First-principles data

Pb<sub>3</sub>Sb<sub>4</sub>O<sub>13</sub> [R3m, no. 160]; a Pourbaix diagram (r2SCAN, with tabulated energies of ions and oxides); worst-case fractional loss of atoms other than oxygen and hydrogen by dissolution or gas release in the window pH 5 to 9, 0.6 to 1 V 14 %; volume of O-bearing solid decomposition products relative to the original material where it is least stable (pH 5 to 9, 0.6 to 1 V) 0.9; max. ΔG<sub>pbx</sub> (pH 5 to 9, 0.6 to 1 V) 0.03 eV per atom; maximum log₁₀ solubility (mol/kg) for pH 5–9 and potentials from 0.6 to 1 V 0.00
Pb(OH)I [Pnma]; a Pourbaix diagram (r2SCAN, with tabulated energies of ions and oxides); worst-case fractional loss of atoms other than oxygen and hydrogen by dissolution or gas release in the window pH 5 to 9, 0.6 to 1 V 100 %; volume of O-bearing solid decomposition products relative to the original material where it is least stable (pH 5 to 9, 0.6 to 1 V) 0.0; max. ΔG<sub>pbx</sub> (pH 5 to 9, 0.6 to 1 V) 0.06 eV per atom; maximum log₁₀ solubility (mol/kg) for pH 5–9 and potentials from 0.6 to 1 V -3.8
pyrochlore Ir<sub>2</sub>Cd<sub>2</sub>O<sub>7</sub>; a Pourbaix diagram (r2SCAN, with tabulated energies of ions and oxides); worst-case fractional loss of atoms other than oxygen and hydrogen by dissolution or gas release in the window pH 5 to 9, 0.6 to 1 V 50 %; volume of O-bearing solid decomposition products relative to the original material where it is least stable (pH 5 to 9, 0.6 to 1 V) 0.0; max. ΔG<sub>pbx</sub> (pH 5 to 9, 0.6 to 1 V) 0.27 eV per atom